SrTiO3 in R-3c
functional: rigid-ion Morse (force field)
remark: doubtful
volume: 12.1 Å³/atom
expt.: SrTiO3 (Pm-3m): volume 11.91 Å³/atom (diffraction)

NbCuAg in No. 194
functional: DFT-PBEsol
volume: 15.0 Å³/atom

AgGaSe2O8 in No. 12, ε_biax = -2% in the (001) plane
functional: DFT-PBEsol
volume: 13.2 Å³/atom

ZnTl2 in No. 140
functional: DFT-PBEsol
volume: 23.8 Å³/atom

Pb2CdSn2S5 in R-3m, -1.5% biaxial strain in the (0001) plane
functional: DFT-r2SCAN
volume: 24.2 Å³/atom

NbRuNiAl in No. 119, pressure: 8 GPa
functional: DFT (LDA)
volume: 13.0 Å³/atom

LaTaO4 in Cmc21
functional: DFT-PBEsol
volume: 13.5 Å³/atom
expt.: volume 13.61 Å³/atom (diffraction)

Nb2VMo in P4/mmm
functional: mBEEF
volume: 15.9 Å³/atom

Sn3GeO8 in P-4m2, at 2.5 GPa
functional: SevenNet-l3i5 (machine-learned potential)
volume: 13.2 Å³/atom

TiAg5 in P4/mmm
functional: PET-OMat-S (machine-learned potential)
volume: 17.7 Å³/atom

FeWB4 in No. 71
functional: DFT-r2SCAN
remark: doubtful
volume: 8.5 Å³/atom

YLu2Cd3 in No. 164
functional: DFT-r2SCAN
volume: 24.9 Å³/atom